Computed values

formula; space group; case; functional; remark; result
Al1 Cu1 Te2; I-42d, tetragonal; -; HSE06+D3; -; formation energy per atom -0.41 eV/atom
Ti4VHTe4; I4/m; -; r2SCAN; -; atomic volume 19.6 Å³ per atom
SmNi2B2; C2/c; (11-1) surface; RPBE; -; "activation barrier E_a for N2(ads) dissociation calculated with the RPBE functional 1.52 eV; RPBE activation energy for N2 dissociation from the gas phase 0.85 eV; RPBE energy of N2 fragments coadsorbed on neighboring sites -0.84 eV; E_TS for N2 dissociation in RPBE 0.85 eV; DFT-RPBE adsorption energy E_ad of molecularly adsorbed N2 -0.67 eV"
Si grown at 900 °C and doped with Ga to 10^19.85 cm⁻³; -; -; VASP (PBEsol with hybrid band edges); in holes, at the solubility limit; log₁₀ of the upper limit on doping in cm⁻³ 19.47
Sb in the Ag matrix at +1 GPa and a temperature of 201 °C; -; -; PBEsol barriers and modes in the five-frequency model; positive pressure is hydrostatic tension; log10 impurity diffusivity [cm^2/s] -17.70
Cs1 Ge4 Pt4(100); I4/m, tetragonal; -; PBE; -; electron work function 3.00 eV
Zn2GeO4; I-42d; -; a hybrid's calculation of manganese's light (HSE06 ΔSCF on r²SCAN+U's structure, scaled to measurement); -; photon energy of Mn(II) emission 2.36 eV
CsCu4Au4; P4/mmm; (001) surface; PBE; -; specific surface energy 0.20 J/m2